Simulation summary

PBEsol+DMFT gives TaCoGe (space group P42/mmc) a calculated E$_{gap}$ of 0.00 eV. DFT-HSE06 gives Sr$_{3}$Ta$_{2}$HfO$_{9}$ (space group P$\bar{3}$m1, #164) a calculated E$_{gap}$ of 0.00 eV. When BaSnO3 (phase not stated) is measured, the band gap is 2.99 eV (single crystal, 297 K, indirect, undoped, extrapolated absorption edge, optical absorption). HSE12s gives barium stannate (space group R$\bar{3}$, #148) a calculated E$_{gap}$ of 4.66 eV. In experiments on CrSi2 (P6222), the band gap is 0.35 eV (C40 hexagonal, indirect). DFT (LDA) predicts that C40 CrSi2 (space group P6222) has a calculated E$_{gap}$ of 0.31 eV. HSEsol predicts that Ta$_{2}$TiSi$_{3}$C$_{6}$ (space group P3m1, #156) (+3% (11$\bar{2}$0) biaxial strain) has a calculated E$_{gap}$ of 0.00 eV. HSE03 gives UPb (space group Pm-3m) a calculated E$_{gap}$ of 0.00 eV. TASK predicts that NaHoS$_{2}$ (space group R$\bar{3}$m, #166) (remark: not the ground state) has a calculated E$_{gap}$ of 0.00 eV. DFT-HSE06 predicts that PdPtNiTe$_{6}$ (space group P312, #149) has a calculated E$_{gap}$ of 0.00 eV. DFT-PBEsol predicts that V$_{8}$CrTa (space group C2/m, #12) has a calculated E$_{gap}$ of 0.00 eV. r2SCAN-L predicts that Y$_{3}$P$_{2}$Bi (space group P$\bar{3}$m1, #164) has a calculated E$_{gap}$ of 0.00 eV. DFT-HSE06 predicts that Al$_{5}$N$_{3}$PAs (space group C222$_{1}$, #20) has a calculated E$_{gap}$ of 0.87 eV. DFT-HSE06 predicts that chromium dinitride (space group P6$_{3}$/mmc, #194) has a calculated E$_{gap}$ of 0.79 eV. DFT-HSE06 predicts that SnGeSeTe (space group Pm) has a calculated E$_{gap}$ of 0.83 eV. As measured, CuCrS2 (R3m) has a band gap of 0.83 eV (nanostructure, UV-vis-NIR absorption). DFT-HSE06 predicts that copper chromium disulfide (space group P6$_{3}$/mmc, #194) has a calculated E$_{gap}$ of 1.80 eV. DSH predicts that Cd$_{2}$HfTiO$_{6}$ (space group R3, #146) (+3% [0001] uniaxial strain, lateral dimensions fixed) has a calculated E$_{gap}$ of 5.16 eV. HSE06+D3(BJ) predicts that ZrP$_{2}$O$_{6}$H$_{2}$ (space group P$\bar{3}$m1, #164) has a calculated E$_{gap}$ of 6.16 eV. HSE12s predicts that Sc2Sb2Se3Te3 (space group Pm) (remark: doubtful: the cells may differ in a second way, such as a distortion that only some of them made, so their differences needn't come from the stated change) has a calculated E$_{gap}$ of 0.71 eV. optB88-vdW gives Sn$_{3}$CdS$_{4}$ (space group Pm$\bar{3}$m, #221) (-1.6% (001) biaxial strain) a calculated E$_{gap}$ of 0.00 eV. r2SCAN+rVV10 gives C14H24CoN2O15P4 (space group C2/c) a calculated E$_{gap}$ of 1.83 eV. DFT-HSE06 gives Ti$_{4}$CoCu$_{8}$Al$_{3}$ (space group P4/mmm, #123) (at 16 GPa) (remark: doubtful: the cell isn't fully relaxed) a calculated E$_{gap}$ of 0.00 eV. MS2 predicts that BaSrRhH$_{5}$ (space group Imm2, #44) (under uniaxial strain of -1.2% in the [100] direction) has a calculated E$_{gap}$ of 0.61 eV. DFT-r2SCAN gives Ti$_{2}$TaVN$_{2}$ (space group P4mm, #99) (-1% (100) biaxial strain) a calculated E$_{gap}$ of 0.00 eV. r2SCAN+rVV10 predicts that ordered Ta$_{2}$Se$_{0.25}$S$_{0.75}$ (space group I4mm, #107) (at 12 GPa) has a calculated E$_{gap}$ of 0.00 eV. DFT-HSE06 gives MgLuAg$_{2}$ (space group P4/mmm, #123) a calculated E$_{gap}$ of 0.00 eV. Experimentally, unstrained Pb4Ga4GeS12 (P-421c) has a band gap of 2.35 eV (optical spectrum). GW (G₀W₀@PBE) predicts that Pb$_{4}$Ga$_{4}$GeS$_{12}$ (space group P$\bar{4}$2$_{1}$c, #114) (+2.4% (001) biaxial strain) has a calculated E$_{gap}$ of 3.04 eV. HSE03 predicts that MnNi4Au (space group P-1) (remark: not the ground state) has a calculated E$_{gap}$ of 0.00 eV. HSEsol gives Ba$_{2}$CoZnO$_{2}$S$_{2}$ (space group P3m1, #156) a calculated E$_{gap}$ of 2.88 eV. revTPSS predicts that Y$_{2}$TiNiSi$_{2}$ (space group P$\bar{4}$m2, #115) has a calculated E$_{gap}$ of 0.00 eV. mBJ predicts that ordered Cd$_{0.125}$Zn$_{0.875}$O (space group P3m1, #156) (+1% (11$\bar{2}$0) biaxial strain) has a calculated E$_{gap}$ of 1.69 eV. DFT-HSE06 gives PtAg$_{3}$ (space group P6$_{3}$/mmc, #194) (initially P63/mmc) a calculated E$_{gap}$ of 0.00 eV. HSE12 predicts that Ba2HfNbO6 (barium hafnium niobium oxide) (space group Fm-3m) has a calculated E$_{gap}$ of 0.00 eV. Experimentally, BiSeBr (Pnma) has an optical gap of 1.54 eV (light polarised E perpendicular to c). vdW-DF3-opt2 predicts that bismuth selenobromide (space group P6$_{3}$mc, #186) has a calculated E$_{gap}$ of 1.21 eV.